Calculated properties

Ba3ZrTi2O9 (Cmm2), at 10 GPa; PBEsol; effective mass of electrons: 0.56 m_0
GaP (#166), +3.6% biaxial strain in the (0001) plane; GW (G0W0 from PBE); computed bandgap: 1.21 eV [experimental value: unstrained GaP (phase not stated): band gap = 2.32 eV (77 K, indirect)]
hexagonal-diamond Ge (#194); MACE-MPA-0+D3(BJ) (machine-learned potential); atomic volume: 23.0 Å3/atom [experimental value: Ge (Fd-3m): volume = 22.63 Å³/atom (298 K, diffraction)]
In3Se2S (Cm), +3% biaxial strain in the (001) plane; PBE+D3(BJ); atomic volume: 29.3 Å3/atom
BiSbTe$_{3}$ (#160); LDA; atomic volume: 32.2 Å3/atom
LiV$_{2}$O$_{5}$ (#59); PBEsol; largest atomic spin magnetic moment: 0.495 μ_B
Ge$_{3}$Si$_{5}$ (#35), +1.6% uniaxial strain along [010], other dimensions held; PBEsol; total energy per atom referenced to zero strain: 2.741 meV per atom; uniaxial stress σ (positive in tension): 2.592 GPa
ZrRuN$_{2}$ (#166), -1.5% uniaxial strain along [11-20]; PBEsol; frequency of the lowest Γ-point optical mode (negative values denote imaginary frequencies): 112.2 cm^-1
PbSi$_{3}$C$_{3}$Sn (#156), -1.6% biaxial strain in the (0001) plane; rev-vdW-DF2 (remark: doubtful: the k-mesh, or the interpolation on it, may be too coarse); DOS within ~0.2 eV of E$_{F}$: 0.209 states/eV per atom
Co$_{2}$NiIn (#139), -1.2% biaxial strain in the (001) plane; PBE; DOS within ~0.2 eV of E$_{F}$: 1.314 states/eV per atom; mean carrier speed at the Fermi energy: 2.276 10⁵ m/s; spin polarization near the Fermi level: -73.39 %; largest atomic spin magnetic moment: 1.498 μ_B; total energy per atom referenced to zero strain: 2.425 meV per atom; direction-averaged in-plane stress σ$_{ip}$ (positive for tension): -2.415 GPa
Sn$_{2}$SeTe (#166); SevenNet-0 (machine-learned potential); atomic volume: 30.2 Å3/atom
Au$_{2}$In (#194); PBE; heat of formation: -0.09 eV atom⁻¹
Sn (#221), at 1 GPa; r2SCAN; bulk modulus B$_{0}$: 58 GPa [experimental value: Sn (I41/amd) at ambient pressure: bulk modulus = 53 GPa]
Mo$_{2}$S$_{2}$SeTe (#156), +1% biaxial strain in the (0001) plane; PBE0; computed bandgap: 1.29 eV
Al$_{3}$As$_{2}$Sb (#156), +1% biaxial strain in the (10-10) plane; PBEsol; effective mass of electrons: 0.09 m_0
trigonal Se (#154), +2.4% biaxial strain in the (0001) plane; PBE+D3(BJ) (remark: doubtful); ⟨ε$_{∞}$⟩: 17.50; long-wavelength index of refraction (isotropic average): 4.184 [experimental value: unstrained Se (P3121): electronic permittivity = 6.6 (in the basal plane, crystalline, infrared); unstrained Se (trigonal, P3121): refractive index = 2.78 (at 10000 nm, in the basal plane, 300 K, constant from 9 to 23 um)]
Cd4Hg2SeS5 (P3m1); HSE06@PBE; computed smallest valence-to-conduction band gap at the same k-point: 1.129 eV
SiWO5 (I4mm), at 1.5 GPa; vdW-DF2; atomic volume: 15.3 Å3/atom
Ga3YN4 (Cm); PBE; atomic volume: 13.4 Å3/atom
stannite Cu$_{2}$MnSnS$_{4}$ (#121), +3% biaxial strain in the (110) plane, other dimensions held; PBEsol; nearest-neighbor distance averaged over all atoms: 2.350 Å; distance from sulfur to the closest atom in its first coordination shell: 2.316 Å; longest S–X distance (X = first-shell neighbor): 2.492 Å
Ta$_{2}$CuNiAl$_{8}$ (#123); SevenNet-l3i5 (machine-learned potential) (remark: without LO-TO splitting); highest-frequency Γ mode without LO–TO splitting: 433 cm^-1
Ti$_{2}$CrCN$_{2}$ (#164); PBE; magnetization M: 0.40 μB/atom
SnGeS$_{4}$ (#10); LDA (remark: doubtful); harmonic average of the effective mass of holes over crystal directions: 0.688 m_0
Li$_{8}$TiO$_{6}$ (#148); PBE0; computed bandgap: 5.71 eV
Sr$_{3}$CdNb$_{2}$O$_{9}$ (#164), on the lattice of Sr3MgNb2O9; r2SCAN+rVV10; computed smallest valence-to-conduction band gap at the same k-point: 3.309 eV
CuCrO$_{2}$ (#12); PBEsol; effective mass of electrons: 0.90 m_0
PbCdSnTe$_{4}$ (#160), -4.5% uniaxial strain along [0001]; rev-vdW-DF2; atomic volume: 31.2 Å3/atom
trigonal Cd4SSeTe2 (P3m1), ε = +2% along [0001], all other strain components zero; optB88-vdW; total energy per atom referenced to zero strain: 2.567 meV per atom; uniaxial stress σ (positive in tension): 1.271 GPa
BaPbTi$_{2}$O$_{6}$ (#25), +1% uniaxial strain along [001]; r2SCAN (remark: doubtful); effective mass of electrons: 0.74 m_0
PbB$_{2}$CGe (#46); r2SCAN (remark: doubtful: it includes the strain energy of another functional's geometry); heat of formation: 0.64 eV atom⁻¹
w-BAs, -2.4% biaxial strain in the (0001) plane; PBEsol; total energy per atom referenced to zero strain: 20.19 meV per atom; direction-averaged in-plane stress σ$_{ip}$ (positive for tension): -10.31 GPa
ZrNi$_{6}$Si$_{6}$ (#191), +1.5% uniaxial strain along [0001]; r2SCAN; DOS within ~0.4 eV of E$_{F}$: 0.557 states/eV per atom; total energy per atom referenced to zero strain: 3.414 meV per atom; uniaxial stress σ (positive in tension): 5.889 GPa